Computed values

ordered Mg0.5Cd0.25Hg0.25Te [Cm, monoclinic] / HSE06@PBE / theoretical smallest direct gap: 1.612 eV
La2OSe2 [P21/c] / PBEsol+D3(BJ) (remark: doubtful: it includes the strain energy of another functional's geometry) / formation energy: -2.60 eV atom⁻¹
SbVO4 [P4/nbm, tetragonal] / PBEsol (remark: doubtful: the gap is so narrow that the bands may be inverted) / effective mass of electrons: 0.73 m0
RuIn3 [P42/mnm], (001) surface, 7.2 Å film / PBE / electron work function: 4.17 eV
ordered Sc0.5Al0.5N [Cm, monoclinic] / LDA (remark: doubtful: it relaxed to a cell whose proportions differ from the given one's by over 8%) / volume per atom: 11.4 Å³ per atom
ordered BiBr0.5I2.5 [Cm, monoclinic], neutral Br self-interstitial, simulation box of 24 atoms / PBE+D3(BJ) / maximum host-atom displacement: 1.549 angstrom
graphite (carbon) [P63/mmc, hexagonal], 2D sheet, N = 4 layers / LDA / electron work function: 4.53 eV [measured: C (graphene, P63/mmc): work function = 4.34 eV (monolayer, film)]
wolframite-type manganese molybdate / PBEsol (remark: not the ground state) / unit-cell parameter a: 4.674 angstrom / cell parameter along the b axis: 5.663 angstrom / lattice parameter c: 4.929 angstrom
Fe2P-type Pt2Ge [P-62m, hexagonal] / PBEsol / unit-cell parameter a: 6.786 angstrom / lattice parameter c: 3.432 angstrom / crystal density: 16.84 g/cm^3 / average nearest-neighbor distance ⟨dNN⟩: 2.484 angstrom / average distance from Ge to its 9 nearest neighbors: 2.618 angstrom [measured: a = 6.67, c = 3.52 Å (C22)]
AuPd [P2/m, monoclinic] / EAM (force field) / volume per atom: 15.8 Å³ per atom
Mg2ZnCd3O6 [Cm], Ag substituting for Cd (site 2 of 3), 1 in 6 / HSE06 / theoretical energy separation between the highest filled and lowest empty states: 0.803 eV / total spin magnetic moment of the cell: 1 μ_B / maximum spin magnetic moment on a single atom: 0.353 μ_B
monoclinic GaInO3, (100) surface plane, 19.1 Å thick / PBE0@PBE / E_vac − E_VBM: 8.30 eV
InCu3O2 [P2] / PBE / volume per atom: 16.2 Å³ per atom
SnTiF8 [Cmmm, orthorhombic], Bi atom occupying a Ti lattice site, 1 in every 4 substituted / PBE+D3(BJ) / substitutional energy: 6.98 eV
InAl4P3As2 [Cm] / PET-OMat-S (machine-learned potential) / frequency of the lowest Γ-point optical mode (negative values denote imaginary frequencies): 59.84 1/cm
TiSi2 (titanium disilicide) [Immm, orthorhombic], (010) surface plane, 5.1 Å thick / PBEsol (remark: doubtful: it includes the strain energy of another functional's geometry) / E_surf: 2.09 J/m^2
Al2GaPAs2 [Imm2, orthorhombic], (010) surface plane, 12.0 Å thick / PBE / electron affinity: 4.12 eV
HfMoP2 [Imm2] / PBEsol / volume per atom: 15.7 Å³ per atom
Hf2Pt2SeS3Te4, sheet / PET-OMAD-S (machine-learned potential) / formation energy: -0.71 eV atom⁻¹
CoCuLaGe2 [I-4m2, tetragonal], (100) surface plane, 8.3 Å thick / PBEsol / average nearest-neighbor distance ⟨dNN⟩: 2.447 angstrom / separation of the film's two opposite outermost atomic planes: 6.510 angstrom / minimum atomic pair distance r_min: 2.333 angstrom
VAs (vanadium arsenide) [P63/mmc, hexagonal] / PBEsol / density of electronic states g(E) within roughly 0.4 eV on either side of the Fermi level: 0.718 states/eV per atom
Ga3AlSb4 [R3m], neutral Sb vacancy (site 3 of 4), 32-atom cell, from the pure elements / LDA / energy of formation: 2.77 eV
CdLi4P2 [R-3m, rhombohedral], (11-20) surface plane, 4.4 Å thick / r2SCAN / electron affinity: 2.32 eV
ordered In0.5Ga0.5S [R3m, rhombohedral], 2D sheet, number of layers: 1 / r2SCAN+rVV10 / theoretical smallest direct gap: 2.535 eV
Cu2S [I41/amd], Cl substituting for S, 1 in 8 / PBEsol / unit-cell parameter a: 6.812 angstrom / lattice parameter c: 3.805 angstrom / average distance from the impurity site to the 4 nearest atoms: 2.332 angstrom / relative variation of the volume per atom: 0.834 %
chalcopyrite CuGaSe2 [I-42d], (110) surface, 5.9 Å film / PBEsol / electron affinity: 4.76 eV [measured: CuGaSe2 (I-42d): electron affinity = 4 eV]
HfSiO4 [F-43m], (110) surface, 8.7 Å film / HSE06@PBE / electron affinity: 4.73 eV
WGeSi [I4mm], neutral Ge-on-Si antisite, 27-atom cell / PBE / density of electronic states g(E) within roughly 0.4 eV on either side of the Fermi level: 0.203 states/eV per atom
ZrWSi2, (010)-oriented slab, roughly 10 angstroms thick, using the ordered phase's crystallographic axes, outermost zirconium atoms replaced by tantalum / PBE / electron work function: 4.08 eV
AlIn2P2As [Cm, monoclinic] / r2SCAN / minimum atomic pair distance r_min: 2.360 angstrom
CsCl-type TiFe, neutral Ti monovacancy, Ti-rich environment, 32 atoms per supercell / PBEsol / energy of formation: 4.10 eV
ordered SrHf0.5Zr0.5O3 [I4/m, tetragonal], (100) surface plane, 8.7 Å thick / PBE / average nearest-neighbor distance ⟨dNN⟩: 2.125 angstrom / separation of the film's two opposite outermost atomic planes: 7.763 angstrom / minimum atomic pair distance r_min: 1.935 angstrom